Simulation summary

## BaSr2O3 (barium strontium oxide) [Immm], (1 0 0) facet, 3.7 Å thick film
HSE06 results
calculated smallest direct gap: 2.851 eV

## Al3GaP2Sb2(0 1 0) [Cm], 10.3 Å thick film
HSE06 results
calculated smallest direct gap: 1.540 eV

## SnGeO3 [P21/c], 2D sheet, 1 ML
LDA results
calculated smallest direct gap: 2.312 eV

## Pb2Sn2HgS5 (lead tin mercury sulfide) [Cm]
LDA results
calculated smallest direct gap: 0.603 eV

## GaHgTeI [P3m1], 2D sheet, N = 3 layers
r2SCAN+D3(BJ) results
calculated smallest direct gap: 0.635 eV

## Cd4HgTe5 (cadmium mercury telluride) [Cm], (0 1 0) facet, 9.2 Å thick film
HSE06 results
calculated smallest direct gap: 1.951 eV
experiment: bulk Cd4HgTe5 (alloy, F-43m): band gap = 1.05 eV (300 K, optical transmission)

## cesium tetrafluoroantimonate(III) [C2], (1 0 0) facet, 7.5 Å thick film
LDA results
calculated smallest direct gap: 4.261 eV

## RbCsSb2S4(1 0 0) [C2], 11.8 Å thick film
vdW-DF-C09 results
calculated smallest direct gap: 1.776 eV

## wolframite-type magnesium molybdate(0 1 0), 5.7 Å thick film
PBEsol results
calculated smallest direct gap: 3.201 eV
experiment: bulk MgMoO4 (C2/m): band gap = 4.97 eV (single crystal, optical absorption edge)

## TiRb2Cl4Br2(1 0 0) [I4/mmm], 10.7 Å thick film
r2SCAN results
calculated smallest direct gap: 2.117 eV

## In2Sb4Te9 [Cm], 2D sheet, N = 2 layers
HLE17 results
calculated smallest direct gap: 0.640 eV

## RbCsBr2F2(1 0 0) [I4mm], 6.2 Å thick film
HSEsol+SOC results
calculated smallest direct gap: 2.334 eV

## Cd3Mg2SeTe4(11-20) [R3m], 4.5 Å thick film
TASK results
calculated smallest direct gap: 3.608 eV

## LiPoO2Br(0 0 1) [P21/m], 21.5 Å thick film
HISS results
calculated smallest direct gap: 3.217 eV

## Cs2CaCdI6 (cesium calcium cadmium iodide), (10-10) slab, approximately 7 Å thick, with Br on the outermost I sites
HSE06 results
calculated smallest direct gap: 3.871 eV

## Hf2N2Se [Immm]
TM results
calculated smallest direct gap: 2.057 eV

## Li2KAsBr6 [R-3]
TASK results
calculated smallest direct gap: 3.975 eV

## Ga2In2AsSb3(11-20) [P3m1], 4.4 Å thick film
r2SCAN results
calculated smallest direct gap: 1.691 eV

## CsK2Cl3 [Immm], (010) surface, 6.6 Å film
PBEsol results
calculated smallest direct gap: 4.863 eV

## InAlBP3 [P3m1], (11-20) surface, 3.7 Å film
rMS-RPBEl results
calculated smallest direct gap: 1.808 eV

## GeI2 [R-3m], sheet, 3 layers
HISS results
calculated smallest direct gap: 3.034 eV
hole mass (harmonic mean over directions): 1.245 m_e
experiment: bulk GeI2 (P-3m1): band gap = 2.59 eV (optical measurement)

## calcium zirconium oxide(11-20) [R3c], 5.6 Å thick film
HSE06 results
calculated smallest direct gap: 4.888 eV

## Na2ZnSiSe4 [I-4], (100) surface, 10.0 Å film
PBEsol results
calculated smallest direct gap: 2.243 eV

## MgMn2O8 [P-3m1], sheet, 2 layers
r2SCAN+D3(BJ) results
calculated smallest direct gap: 1.959 eV

## Sn2Pb3STe4(11-20) [R3m], 4.4 Å thick film
LDA results
calculated smallest direct gap: 1.191 eV

## In2BiO5 (indium bismuth oxide) [C2/c], (1 1 0) facet, 10.0 Å thick film
PBEsol+D3(BJ) results
remark: doubtful: the cells may differ in a second way, such as a distortion that only some of them made, so their differences needn't come from the stated change
calculated smallest direct gap: 1.272 eV

## MgF2, (110) film, about 10 Å thick
PBEsol results
calculated smallest direct gap: 5.892 eV

## Ba4PBiO [I4mm], (100) surface, 10.2 Å film
HSE06 results
calculated smallest direct gap: 0.708 eV

## potassium calcium bromide(10-11) [R-3], 12.5 Å thick film
LDA results
calculated smallest direct gap: 3.846 eV

## strontium trisulfide(0 1 0) [Aea2], 4.0 Å thick film
PBEsol results
calculated smallest direct gap: 1.490 eV

## Hg3S2Te(0 1 0) [Cc], 6.5 Å thick film
HSE06 results
calculated smallest direct gap: 1.684 eV

## ZnPb2O2Cl2 [C2/m]
HSE06 results
calculated smallest direct gap: 3.650 eV